Calculated properties

1. Ga$_2$AlP$_2$As in #44: PET-OMAD-S (machine-learned potential) lowest optical phonon at the zone centre (negative if imaginary) 88.86 cm⁻¹, mean lattice thermal conductivity at 300 K 32.03 W/(m K), mean lattice thermal conductivity at 300 K with a single isotope of each element 32.72 W/(m K)
2. zircon-type ScVO4 in I41/amd, at 2 GPa: HSE06+BSE binding energy of the lowest direct exciton 0.490 eV, refractive index at 589 nm with excitons 2.303
3. W$_8$Hg in #139, ε_[001] = +1.2%, uniaxial: PBEsol density of states within about 0.2 eV of the Fermi level 0.753 states/eV per atom, energy relative to the unstrained cell 2.192 meV/atom, uniaxial stress, positive in tension 3.663 GPa
4. cubic HgTe in #216, ε_[110] = -1.5%, uniaxial: PBEsol+D3(BJ) volume 33.1 Å³/atom; vs observed: unstrained HgTe (F-43m): volume 33.50 Å³/atom (diffraction)
5. Cd$_2$HgZnS$_4$ in #25: PET-OMat-S (machine-learned potential) shear modulus (Hill average) 19.90 GPa, Young's modulus (Hill average) 53.26 GPa, Poisson's ratio (Hill average) 0.339, longitudinal speed of sound in a polycrystal 3.959 km/s, transverse speed of sound in a polycrystal 1.956 km/s, elastic Debye temperature 224.4 K
6. KAlO$_2$ in #164: MS2 volume 11.3 Å³/atom; vs observed: KAlO2 (Pbca): volume 14.35 Å³/atom (diffraction)
7. WRuPtPd in #47: r²SCAN (remark: without LO-TO splitting) highest zone-center phonon frequency 206 cm-1
8. LiZrIrSn in F-43m: LDA volume 16.2 Å³/atom
9. Sc2SiGeTe6 in R3: rev-vdW-DF2 hole mass (harmonic mean over directions) 0.296 m_e
10. La$_2$ZnNiO$_6$ in #148, at the lattice parameters of La$_2$ZnPtO$_6$: evGW@r²SCAN calculated band gap 2.87 eV
11. Nb2Pd3 in Immm, +1.5% uniaxial strain along [010]: r²SCAN+SOC calculated band gap 0.00 eV
12. PtNi4Al5 in P4/mmm: r²SCAN density of states within about 0.2 eV of the Fermi level 0.397 states/eV per atom
13. NaMg2AlS4 in I-42m: PBEsol volume 22.5 Å³/atom
14. Ti$_2$ZnN MAX phase, +2% biaxial strain parallel to (0001), zero out-of-plane strain: PET-MAD-S 1.6 (machine-learned potential) lowest optical phonon at the zone centre (negative if imaginary) 78.32 cm⁻¹
15. CaPdO$_3$ in #63: LDA hole mass (harmonic mean over directions) 2.033 m_e
16. FeNi$_5$ in #187: r²SCAN calculated band gap 0.00 eV
17. YAlCO in #166: HSE06 lattice constant a 3.452 Å, lattice constant c 30.86 Å, density 4.502 g/cm³, mean distance to the nearest neighbour 2.035 Å
18. InAuSb$_2$ in #65: r²SCAN density of states within about 0.2 eV of the Fermi level 0.510 states/eV per atom, mean Fermi velocity 7.170 10⁵ m/s
19. Zn$_2$SnSiAs$_4$ in #121, +0.8% equibiaxial strain in (001): HSE06 calculated band gap 0.68 eV
20. AuMnS$_2$ in #166: r²SCAN (remark: doubtful: it relaxed to a cell whose proportions differ from the given one's by over 8%) net magnetic moment 1.00 μB/atom
21. Ni$_3$In$_2$Bi in #191: r²SCAN+rVV10 formation energy -0.08 eV/atom
22. Ti$_2$WAl$_5$ in #25: r²SCAN+rVV10 density of states within about 0.2 eV of the Fermi level 0.520 states/eV per atom
23. RbCsIn$_2$Se$_4$ in #187, at the lattice parameters of RbCsSc$_2$Se$_4$: DD-PBE0 calculated smallest direct gap 2.398 eV
24. Sn$_4$ZrS$_4$Se$_6$ in #156: HSE06+D3(BJ) calculated band gap 1.34 eV